Computed values

CsSnI3 (Pnma)
functional: DFT-PBEsol
remark: it relaxed far from the starting structure
energy of formation: -0.94 eV/atom

Ba2YGaTe5 (Cmc21, #36)
functional: vdW-DF2
theoretical least direct gap: 0.28 eV
experiment: band gap = 1.08 eV (powder, diffuse reflectance)

CeRu2Si2 (I4/mmm, #139)
functional: OFR2
net moment: 0.00 μB/atom

Na2MnGe2Se6 (I4/mcm, #140), on the r2SCAN+rVV10 structure
functional: PBEsol with its own U and V
spin moment of Mn: 4.43 μB

CeAl2 (Fd-3m)
functional: r2SCAN+rVV10
energy of formation: -0.50 eV/atom
experiment: formation enthalpy = -150 kJ/mol (give or take 0.021, at 300 K, by direct isoperibol calorimetry)

niobium iron antimonide (F-43m, #216)
functional: vdW-DF3-opt2
theoretical least direct gap: 1.22 eV

IrAs3 (Im-3)
functional: HSEsol
volume: 18.7 Å³/atom
experiment: volume = 18.97 Å³/atom (diffraction)

alpha-lithium nitride
functional: optB88-vdW
volume: 10.9 Å³/atom
experiment: volume = 11.36 Å³/atom (diffraction)

monoclinic cadmium metasilicate
functional: revPBE+D3
volume: 12.9 Å³/atom
experiment: volume = 12.62 Å³/atom (293 K, diffraction)

magnesium tetraboride (Pnma, #62)
functional: optB88-vdW
energy of formation: -0.17 eV/atom
experiment: formation enthalpy = -73.67 kJ/mol (calorimetry)

calcium zinc oxysulfide (P63mc, #186), on the r2SCAN structure
functional: G₀W₀@r2SCAN, plus r2SCAN's shift by spin-orbit coupling
theoretical band gap: 4.54 eV
experiment: band gap = 4.27 eV (powder, diffuse reflectance)

Rb5Li6B11O22 (C2, #5)
functional: rVV10
lattice constant a: 11.662 Å
lattice constant b: 7.151 Å
lattice constant c: 13.747 Å
cell angle β: 106.60 degrees

Heusler Co2TiAl (Fm-3m, #225)
functional: HSE06+D3
energy of formation: -0.68 eV/atom
experiment: formation enthalpy = -220 kJ/mol (powder, 298 K, high-temperature direct synthesis calorimetry)

α-cesium lead chloride
functional: r2SCAN+rVV10
isotropic shear modulus: 11.0 GPa
isotropic Young's modulus: 29.1 GPa
isotropic Poisson's ratio: 0.318
elastic constant C11: 63.1 GPa
elastic constant C12: 8.4 GPa
elastic constant C13: 8.4 GPa
experiment: shear modulus = 5.67 GPa (cubic perovskite, single crystal, 323 K, isotropic Hill average from single-crystal elastic constants, ultrasonic pulse), Poisson's ratio = 0.373 (cubic perovskite, 323 K, Hill average of single-crystal constants, pulse ultrasonic elastic constants)

Ba2GdInTe5 (Cmc21, #36)
functional: PBE+D3
remark: in its own antiferromagnetic order
net moment: 0.00 μB/atom

scheelite-type calcium molybdate
functional: revPBE
remark: the highest of several in any direction
LO phonon at Γ: 874 cm⁻¹